First-principles data

compound & symmetry & system & functional & remark & result & expt. \\
\hline
rhombohedral ordered Sc0.4In0.4Ga0.2N & R-3m, no. 166 & - & PBEsol0 & - & calculated E_g (direct) 3.742 eV; Hill shear modulus 116.2 GPa; aggregate Young's modulus Y (VRH) 297.4 GPa; c11 421.6 GPa; c12 149.5 GPa; c13 111.5 GPa & - \\
cubic ordered Mg0.25Zn0.75Se & P-43m, no. 215 & lattice parameters set to MgZn3Po4 values & HISS & - & calculated E_g (direct) 1.691 eV; orientationally averaged effective hole mass (harmonic average) 0.336 m_e; c11 32.28 GPa; c12 -2.62 GPa; c44 -36.66 GPa & - \\
orthorhombic Al3BAs3Sb & Amm2, no. 38 & uniaxial strain ∥ [001]: -3% & mTASK & - & calculated E_g (direct) 1.534 eV & - \\
tetragonal Al2Te3 & I41md, no. 109 & [110] axis strained by +3.6%, remaining dimensions unchanged & LDA & - & calculated E_g (direct) 1.856 eV & unstrained Al2Te3 (hexagonal, P63mc): band gap = 2.2 eV \\
tetragonal ordered CuIn0.5Ga0.5S2 & I-42m, no. 121 & at a pressure of 4.5 GPa & mBJ & - & calculated E_g (direct) 1.155 eV & - \\
triclinic C20H20S2 & P-1, no. 2 & at a pressure of 0.5 GPa & r²SCAN0 & - & calculated E_g (direct) 4.233 eV & - \\
In2BAl2N5 & I-4m2 & - & r²SCAN+rVV10 & - & calculated E_g (direct) 1.394 eV & - \\
orthorhombic Ba4AgAuO6 & Cmcm, no. 63 & at a pressure of 20 GPa & r²SCAN+rVV10 & - & calculated E_g (direct) 2.003 eV & - \\
calcite-type InBO3 & - & - & HSE06@PBE & - & calculated E_g (direct) 5.121 eV & - \\
chalcopyrite CuInTe2 & - & uniaxial strain ∥ [001]: -1.5% & HSE06 & - & calculated E_g (direct) 1.028 eV; strain energy E_s 0.841 meV/atom; σ_uniaxial (tensile > 0) -0.540 GPa & unstrained CuInTe2 (I-42d): band gap = 0.98 eV \\
4H-ZnS & - & +0.5% (11-20) biaxial strain & HSE06 & - & calculated E_g (direct) 3.309 eV; optical transition energy (median) 7.665 eV; average in-plane stress (tensile positive) 0.643 GPa & unstrained ZnS (4H, P63mc): band gap = 3.85 eV \\
rhombohedral ordered Mg0.25Zn0.75S0.5Te0.5 & R3m, no. 160 & - & HSE06 & - & calculated E_g (direct) 1.421 eV & - \\
monoclinic LuTaSe4 & P2/c, no. 13 & +5.4% shear deformation between [001] and [010] & SCAN & - & calculated E_g (direct) 0.887 eV & - \\
trigonal MoSSe & P3m1, no. 156 & - & HSE06+D3(BJ) & - & calculated E_g (direct) 1.440 eV & - \\
orthorhombic Ag2O3 & Fdd2, no. 43 & - & M06-2X & - & calculated E_g (direct) 5.245 eV & - \\
3R delafossite YCuO2 & - & +3% (0001) biaxial strain & B3LYP & - & calculated E_g (direct) 4.474 eV & - \\
C5H4F2OS2 & C2/c & - & HSE06+D3(BJ) & - & calculated E_g (direct) 4.522 eV; Hill shear modulus 3.98 GPa; aggregate Young's modulus Y (VRH) 10.22 GPa; isotropic Poisson ratio (VRH) 0.283 & - \\
trigonal S & P3221, no. 154 & uniaxial strain ∥ [0001]: +1.5% & GLLB-SC & - & calculated E_g (direct) 3.686 eV & - \\
trigonal CdZn2O3 & P3m1, no. 156 & - & r²SCAN & doubtful: the gap is so narrow that the bands may be crossed or inverted & calculated E_g (direct) 0.118 eV & - \\
hexagonal GeSb4Te7 & P-3m1 & +4.5% shear strain between [11-20] and [1-100] & B1WC & doubtful & calculated E_g (direct) 0.587 eV & - \\
C6H18AlCl3N2 & Pnma & +2% uniaxial strain along [100], other dimensions held & r²SCAN+D3(BJ) & - & calculated E_g (direct) 6.643 eV & - \\
Pb5CdS6 & P-3m1 & at 2 GPa & PBE0-1/3 & - & calculated E_g (direct) 1.831 eV & - \\
orthorhombic PbMg2Se2Te & Immm, no. 71 & - & PBE0 & - & calculated E_g (direct) 2.442 eV & - \\
monoclinic Cu2CdSiS2Se2 & C2, no. 5 & - & DD-PBE0 & - & calculated E_g (direct) 1.675 eV & - \\